DFT results

With HSEsol+SOC, we obtain for IrRhZnAl (#216) (ε_biax = -1.6% in the (110) plane) a volume of 12.7 Å3/atom.
With DFT-PBEsol, we obtain for Fr2RhF5 (#123) a volume of 22.6 Å3/atom.
Calculations on scandium mononitride (#187) with DFT-HSE06 yield a volume of 11.6 Å3/atom. When ScN (Fm-3m) is measured, the volume is 11.46 Å³/atom (diffraction).
With HSE06+D3(BJ), we obtain for TaPtSe3Te (#8) a volume of 21.6 Å3/atom.
With rMS-RPBEl, we obtain for MgTlBiCl6 (P312) a volume of 34.3 Å3/atom.
With DFT-PBEsol, we obtain for Sr2CdAsSb (#36) (ε_biax = +1.5% in the (010) plane) a volume of 30.9 Å3/atom.
With AM05, we obtain for Zn2Mg2SeTe3 (#160) (under uniaxial strain of -2% in the [11-20] direction) a volume of 29.0 Å3/atom.
With DFT-PBEsol, we obtain for In2SnBi2 (#12) (ε_biax = +0.5% in the (100) plane) a volume of 28.5 Å3/atom.
With DFT-r2SCAN, we obtain for HfZrNi4Cu6 (#71) a volume of 13.0 Å3/atom.
Calculations on Mg6TlGaN (#216) with PET-OMat-S (machine-learned potential) yield a volume of 18.9 Å3/atom.
With AM05, we obtain for BaMgHg2Al2 (#164) a volume of 24.4 Å3/atom.
With DFT-HSE06, we obtain for Ti2W3 (#166) (ε_biax = +1% in the (0001) plane) a volume of 16.0 Å3/atom.
With PET-OMat-S (machine-learned potential), we obtain for OsIn3 (#136) a volume of 23.3 Å3/atom.
With DFT-r2SCAN, we obtain for Sc4Bi2AsTe (#65) a volume of 25.1 Å3/atom.
With DFT (LDA), we obtain for Sc4As3Se (Cmmm) a volume of 19.2 Å3/atom.
With mBEEF, we obtain for YSc3S4 (#221) a volume of 18.8 Å3/atom.